DFT results

Task: estimate the Boltzmann equation in r2SCAN result for stannite CuZn2InS4 (I-42m).
Answer: off-diagonal share of the lattice thermal conductivity at 300 K from r2SCAN Boltzmann transport 1.45 %, κL,max/κL,min at 300 K (r2SCAN, BTE) 1.01, lattice thermal conductivity along the least conductive direction at 300 K (BTE, r2SCAN) 13.55 W/m·K, mean fractional phonon linewidth at T = 300 K from r²SCAN Boltzmann transport calculations 1.55 %, BTE-calculated mean phonon thermal conductivity κph at 300 K using the r²SCAN functional 13.61 W/m·K and direction-averaged κL (r2SCAN, 300 K, 20 nm grains) 2.34 W/m·K

Q: What does Boltzmann equation in r2SCAN+rVV10 give for MgHgSe2 (Pmn2_1)?
A: The off-diagonal share of the lattice thermal conductivity at 300 K from r2SCAN Boltzmann transport is 14.08 %, the κL,max/κL,min at 300 K (r2SCAN, BTE) is 2.47, the lattice thermal conductivity along the least conductive direction at 300 K (BTE, r2SCAN) is 0.43 W/m·K, the mean fractional phonon linewidth at T = 300 K from r²SCAN Boltzmann transport calculations is 6.11 % and the BTE-calculated mean phonon thermal conductivity κph at 300 K using the r²SCAN functional is 0.74 W/m·K.

Task: estimate the Boltzmann equation in r2SCAN result for RbCu3Se2 (P-3m1).
Answer: off-diagonal share of the lattice thermal conductivity at 300 K from r2SCAN Boltzmann transport 15.20 %, κL,max/κL,min at 300 K (r2SCAN, BTE) 1.39, lattice thermal conductivity along the least conductive direction at 300 K (BTE, r2SCAN) 0.81 W/m·K, mean fractional phonon linewidth at T = 300 K from r²SCAN Boltzmann transport calculations 6.40 % and BTE-calculated mean phonon thermal conductivity κph at 300 K using the r²SCAN functional 1.02 W/m·K

Task: estimate the Boltzmann equation in r2SCAN result for YIn(BO3)2 (R-3).
Answer: off-diagonal share of the lattice thermal conductivity at 300 K from r2SCAN Boltzmann transport 2.85 %, κL,max/κL,min at 300 K (r2SCAN, BTE) 1.18, lattice thermal conductivity along the least conductive direction at 300 K (BTE, r2SCAN) 9.34 W/m·K, mean fractional phonon linewidth at T = 300 K from r²SCAN Boltzmann transport calculations 1.48 %, BTE-calculated mean phonon thermal conductivity κph at 300 K using the r²SCAN functional 10.46 W/m·K and direction-averaged κL (r2SCAN, 300 K, 20 nm grains) 4.18 W/m·K

Task: estimate the Boltzmann equation in r2SCAN result for CdZnSeS (R3m).
Answer: off-diagonal share of the lattice thermal conductivity at 300 K from r2SCAN Boltzmann transport 1.92 %, κL,max/κL,min at 300 K (r2SCAN, BTE) 1.09, lattice thermal conductivity along the least conductive direction at 300 K (BTE, r2SCAN) 5.41 W/m·K, mean fractional phonon linewidth at T = 300 K from r²SCAN Boltzmann transport calculations 3.27 % and mean phonon thermal conductivity at 300 K calculated with the r2SCAN functional 5.6 W/m·K

Task: estimate the Boltzmann equation in r2SCAN result for Ga2Ge2O7 (C2/c).
Answer: off-diagonal share of the lattice thermal conductivity at 300 K from r2SCAN Boltzmann transport 6.03 %, κL,max/κL,min at 300 K (r2SCAN, BTE) 1.23, lattice thermal conductivity along the least conductive direction at 300 K (BTE, r2SCAN) 6.91 W/m·K, mean fractional phonon linewidth at T = 300 K from r²SCAN Boltzmann transport calculations 1.98 % and mean phonon thermal conductivity at 300 K calculated with the r2SCAN functional 7.8 W/m·K

Q: What does Boltzmann equation in r2SCAN give for CuIn5S8 (F-43m)?
A: The off-diagonal share of the lattice thermal conductivity at 300 K from r2SCAN Boltzmann transport is 8.15 %, the κL,max/κL,min at 300 K (r2SCAN, BTE) is 1.00, the lattice thermal conductivity along the least conductive direction at 300 K (BTE, r2SCAN) is 3.49 W/m·K, the mean fractional phonon linewidth at T = 300 K from r²SCAN Boltzmann transport calculations is 2.59 % and the mean phonon thermal conductivity at 300 K calculated with the r2SCAN functional is 3.49 W/m·K.

Q: What does Boltzmann equation in r2SCAN+rVV10 give for zinc-blende BePo (F-43m)?
A: The off-diagonal share of the lattice thermal conductivity at 300 K from r2SCAN Boltzmann transport is 0.25 %, the κL,max/κL,min at 300 K (r2SCAN, BTE) is 1.00, the lattice thermal conductivity along the least conductive direction at 300 K (BTE, r2SCAN) is 53.77 W/m·K, the mean fractional phonon linewidth at T = 300 K from r²SCAN Boltzmann transport calculations is 0.54 % and the BTE-calculated mean phonon thermal conductivity κph at 300 K using the r²SCAN functional is 53.77 W/m·K.

Q: What does Boltzmann equation in r2SCAN give for Mg2PN3 (Cmc21)?
A: The off-diagonal share of the lattice thermal conductivity at 300 K from r2SCAN Boltzmann transport is 1.50 %, the κL,max/κL,min at 300 K (r2SCAN, BTE) is 1.38, the lattice thermal conductivity along the least conductive direction at 300 K (BTE, r2SCAN) is 22.15 W/m·K, the mean fractional phonon linewidth at T = 300 K from r²SCAN Boltzmann transport calculations is 0.90 % and the mean phonon thermal conductivity at 300 K calculated with the r2SCAN functional is 27.0 W/m·K.

Task: estimate the Boltzmann equation in r2SCAN result for Cs2Pt3Se4 (Fmmm).
Answer: off-diagonal share of the lattice thermal conductivity at 300 K from r2SCAN Boltzmann transport 4.23 %, κL,max/κL,min at 300 K (r2SCAN, BTE) 9.71, lattice thermal conductivity along the least conductive direction at 300 K (BTE, r2SCAN) 0.28 W/m·K, mean relative phonon linewidth at 300 K (r2SCAN) 1.4 % and mean phonon thermal conductivity at 300 K calculated with the r2SCAN functional 1.81 W/m·K

Task: estimate the Boltzmann equation in r2SCAN+rVV10 result for Ag2HgSnTe4 (I-42m).
Answer: off-diagonal share of the lattice thermal conductivity at 300 K from r2SCAN Boltzmann transport 11.73 % and mean fractional phonon linewidth at T = 300 K from r²SCAN Boltzmann transport calculations 6.33 %

Q: What does Boltzmann equation in r2SCAN give for Na2PtO2 (Immm)?
A: The off-diagonal share of the lattice thermal conductivity at 300 K from r2SCAN Boltzmann transport is 0.87 %, the κL,max/κL,min at 300 K (r2SCAN, BTE) is 7.12, the lattice thermal conductivity along the least conductive direction at 300 K (BTE, r2SCAN) is 6.67 W/m·K, the mean fractional phonon linewidth at T = 300 K from r²SCAN Boltzmann transport calculations is 1.41 % and the BTE-calculated mean phonon thermal conductivity κph at 300 K using the r²SCAN functional is 21.28 W/m·K.

Task: estimate the Boltzmann equation in r2SCAN result for Cu2ZnSiTeS3 (Cm).
Answer: off-diagonal share of the lattice thermal conductivity at 300 K from r2SCAN Boltzmann transport 1.70 %, κL,max/κL,min at 300 K (r2SCAN, BTE) 1.27, lattice thermal conductivity along the least conductive direction at 300 K (BTE, r2SCAN) 5.12 W/m·K, mean fractional phonon linewidth at T = 300 K from r²SCAN Boltzmann transport calculations 2.90 % and BTE-calculated mean phonon thermal conductivity κph at 300 K using the r²SCAN functional 5.65 W/m·K

Task: estimate the Boltzmann equation in r2SCAN result for Ba4TiO6 (R-3c).
Answer: off-diagonal share of the lattice thermal conductivity at 300 K from r2SCAN Boltzmann transport 20.59 %, κL,max/κL,min at 300 K (r2SCAN, BTE) 1.24, lattice thermal conductivity along the least conductive direction at 300 K (r2SCAN) 1.93 W/m·K, mean fractional phonon linewidth at T = 300 K from r²SCAN Boltzmann transport calculations 5.40 % and BTE-calculated mean phonon thermal conductivity κph at 300 K using the r²SCAN functional 2.08 W/m·K

Task: estimate the Boltzmann equation in r2SCAN result for sulvanite-type Cu3TaS4.
Answer: off-diagonal share of the lattice thermal conductivity at 300 K from r2SCAN Boltzmann transport 1.91 %, κL,max/κL,min at 300 K (r2SCAN, BTE) 1.00, lattice thermal conductivity along the least conductive direction at 300 K (BTE, r2SCAN) 4.93 W/m·K, mean fractional phonon linewidth at T = 300 K from r²SCAN Boltzmann transport calculations 2.38 % and BTE-calculated mean phonon thermal conductivity κph at 300 K using the r²SCAN functional 4.93 W/m·K

Task: estimate the Boltzmann equation in r2SCAN+rVV10 result for Al2BiSb (P-4m2).
Answer: off-diagonal share of the lattice thermal conductivity at 300 K from r2SCAN Boltzmann transport 0.00 %, κL,max/κL,min at 300 K (r2SCAN, BTE) 1.29, lattice thermal conductivity along the least conductive direction at 300 K (BTE, r2SCAN) 20.34 W/m·K, mean fractional phonon linewidth at T = 300 K from r²SCAN Boltzmann transport calculations 0.30 % and r²SCAN+rVV10 κl,avg at T = 300 K 24.3 W/m·K

Q: What does Boltzmann equation in r2SCAN give for wurtzite CdO (P6_3mc)?
A: The off-diagonal share of the lattice thermal conductivity at 300 K from r2SCAN Boltzmann transport is 0.59 %, the κL,max/κL,min at 300 K (r2SCAN, BTE) is 1.46, the lattice thermal conductivity along the least conductive direction at 300 K (BTE, r2SCAN) is 11.97 W/m·K, the mean fractional phonon linewidth at T = 300 K from r²SCAN Boltzmann transport calculations is 1.43 % and the mean phonon thermal conductivity at 300 K calculated with the r2SCAN functional is 13.79 W/m·K.

When ZnSiAs2 (I-42d) is measured, the thermal conductivity is 14 W/(m K) (300 K).
Task: estimate the Boltzmann equation in r2SCAN result for chalcopyrite ZnSiAs2.
Answer: off-diagonal share of the lattice thermal conductivity at 300 K from r2SCAN Boltzmann transport 0.72 %, κL,max/κL,min at 300 K (r2SCAN, BTE) 1.08, lattice thermal conductivity along the least conductive direction at 300 K (r2SCAN) 20.9 W/m·K, mean fractional phonon linewidth at T = 300 K from r²SCAN Boltzmann transport calculations 0.46 % and BTE-calculated mean phonon thermal conductivity κph at 300 K using the r²SCAN functional 22.01 W/m·K

Q: What does Boltzmann equation in r2SCAN give for Zn2WO4(SeO3) (P2_1)?
A: The off-diagonal share of the lattice thermal conductivity at 300 K from r2SCAN Boltzmann transport is 32.03 %, the lattice thermal conductivity anisotropy κ_max/κ_min at 300 K (r2SCAN) is 1.33, the lattice thermal conductivity along the least conductive direction at 300 K (r2SCAN) is 1.01 W/m·K, the mean relative phonon linewidth at 300 K (r2SCAN) is 5.1 % and the BTE-calculated mean phonon thermal conductivity κph at 300 K using the r²SCAN functional is 1.13 W/m·K.

Q: What does Boltzmann equation in r2SCAN+rVV10 give for CdZnGe2P4 (I-4)?
A: The off-diagonal share of the lattice thermal conductivity at 300 K from r2SCAN Boltzmann transport is 0.39 %, the κL,max/κL,min at 300 K (r2SCAN, BTE) is 1.04, the lattice thermal conductivity along the least conductive direction at 300 K (BTE, r2SCAN) is 19.62 W/m·K, the mean fractional phonon linewidth at T = 300 K from r²SCAN Boltzmann transport calculations is 0.63 %, the BTE-calculated mean phonon thermal conductivity κph at 300 K using the r²SCAN functional is 20.10 W/m·K and the average lattice thermal conductivity at 300 K for a grain size of 50 nm (r2SCAN+rVV10) is 4.7 W/m·K.

Task: estimate the Boltzmann equation in r2SCAN result for olivine-type CaMgGeO4.
Answer: off-diagonal share of the lattice thermal conductivity at 300 K from r2SCAN Boltzmann transport 5.50 %, κL,max/κL,min at 300 K (r2SCAN, BTE) 1.57, lattice thermal conductivity along the least conductive direction at 300 K (BTE, r2SCAN) 5.09 W/m·K, mean fractional phonon linewidth at T = 300 K from r²SCAN Boltzmann transport calculations 1.63 % and mean phonon thermal conductivity at 300 K calculated with the r2SCAN functional 6.82 W/m·K

Q: What does Boltzmann equation in r2SCAN give for Ga3AlN4 (Pm)?
A: The off-diagonal share of the lattice thermal conductivity at 300 K from r2SCAN Boltzmann transport is 0.00 %, the κL,max/κL,min at 300 K (r2SCAN, BTE) is 1.30, the lattice thermal conductivity along the least conductive direction at 300 K (BTE, r2SCAN) is 126.53 W/m·K, the mean fractional phonon linewidth at T = 300 K from r²SCAN Boltzmann transport calculations is 0.30 % and the mean phonon thermal conductivity at 300 K calculated with the r2SCAN functional is 141.3 W/m·K.

Task: estimate the Boltzmann equation in r2SCAN result for Al6MoO12 (R-3).
Answer: off-diagonal share of the lattice thermal conductivity at 300 K from r2SCAN Boltzmann transport 18.35 %, κL,max/κL,min at 300 K (r2SCAN, BTE) 1.11, lattice thermal conductivity along the least conductive direction at 300 K (BTE, r2SCAN) 6.14 W/m·K, mean fractional phonon linewidth at T = 300 K from r²SCAN Boltzmann transport calculations 2.73 % and mean phonon thermal conductivity at 300 K calculated with the r2SCAN functional 6.37 W/m·K

Q: What does Boltzmann equation in r2SCAN give for Sr6SnO8 (Fm-3m)?
A: The off-diagonal share of the lattice thermal conductivity at 300 K from r2SCAN Boltzmann transport is 6.29 %, the κL,max/κL,min at 300 K (r2SCAN, BTE) is 1.00, the lattice thermal conductivity along the least conductive direction at 300 K (r2SCAN) is 5.39 W/m·K, the mean fractional phonon linewidth at T = 300 K from r²SCAN Boltzmann transport calculations is 2.59 % and the BTE-calculated mean phonon thermal conductivity κph at 300 K using the r²SCAN functional is 5.39 W/m·K.